| Compound | Symmetry | Theory | Result | experiment |
|---|---|---|---|---|
| In₂GeSe | I4̄2d | GW (G₀W₀@HSE06) | calculated smallest valence-to-conduction band separation at the same k-point 0.57 eV; QP renormalization factor Z_VBM 0.74; spectral weight of the quasiparticle peak at the CBM 0.76; calculated energy gap including spin-orbit interaction 0.49 eV; calculated direct band gap with SOC 0.49 eV | - |
| ZnCs₃Br₅ | I4/mcm | HSE06 | calculated smallest valence-to-conduction band separation at the same k-point 5.07 eV; calculated energy gap including spin-orbit interaction 4.91 eV; calculated direct band gap with SOC 4.91 eV | - |
| MgAgBr₄ | P1̄ | HSE06 | calculated smallest valence-to-conduction band separation at the same k-point 1.19 eV | - |
| C8HKN4O2 | P21/c | HSE06 | calculated smallest valence-to-conduction band separation at the same k-point 2.36 eV; calculated energy gap including spin-orbit interaction 2.20 eV | - |
| FeYGe₂O₇ | C2/m | HSE06 | calculated smallest valence-to-conduction band separation at the same k-point 4.20 eV | - |
| FeZn₄Se₅ | R3m | HSE06 | calculated smallest valence-to-conduction band separation at the same k-point 2.57 eV | - |
| CH₆ClNO | Pbcm | HSE06 | calculated smallest valence-to-conduction band separation at the same k-point 6.91 eV; calculated energy gap including spin-orbit interaction 6.90 eV | - |
| WScBiO₆ | P3̄1c | GW (G₀W₀@r²SCAN) | calculated smallest valence-to-conduction band separation at the same k-point 3.43 eV; QP renormalization factor Z_VBM 0.77; spectral weight of the quasiparticle peak at the CBM 0.79; calculated energy gap including spin-orbit interaction 2.54 eV; calculated direct band gap with SOC 3.03 eV | - |
| CaFeOS | P63mc | GW (G₀W₀@r²SCAN) | calculated smallest valence-to-conduction band separation at the same k-point 1.50 eV; calculated energy gap including spin-orbit interaction 1.42 eV; QP renormalization factor Z_VBM 0.65; spectral weight of the quasiparticle peak at the CBM 0.67 | band gap 1.43 eV (polar hexagonal layered, CaZnOS type, powder, diffuse reflectance UV-visible spectroscopy) |
| LaSiP₃ | Pna2₁ | r²SCAN | calculated smallest valence-to-conduction band separation at the same k-point 0.72 eV | - |
| IrAg₃O₄ | P4₁22 | HSE06 | calculated smallest valence-to-conduction band separation at the same k-point 1.03 eV | - |
| RuCeH₆ | R3̄m | HSE06 | calculated smallest valence-to-conduction band separation at the same k-point 1.62 eV; calculated energy gap including spin-orbit interaction 1.56 eV | - |
| Na3Al(PO4)2 | C2/m | HSE06 | calculated smallest valence-to-conduction band separation at the same k-point 7.12 eV; calculated energy gap including spin-orbit interaction 6.73 eV | - |
| K6PaO6 | R-3 | HSE06 | calculated smallest valence-to-conduction band separation at the same k-point 0.77 eV | - |
| NbNaCsCl₆ | P3̄1c | r²SCAN+rVV10 | calculated smallest valence-to-conduction band separation at the same k-point 0.43 eV | - |
| La₃SbO₃ | C2/m | HSE06 | calculated smallest valence-to-conduction band separation at the same k-point 1.42 eV; calculated energy gap including spin-orbit interaction 1.26 eV; calculated direct band gap with SOC 1.41 eV | - |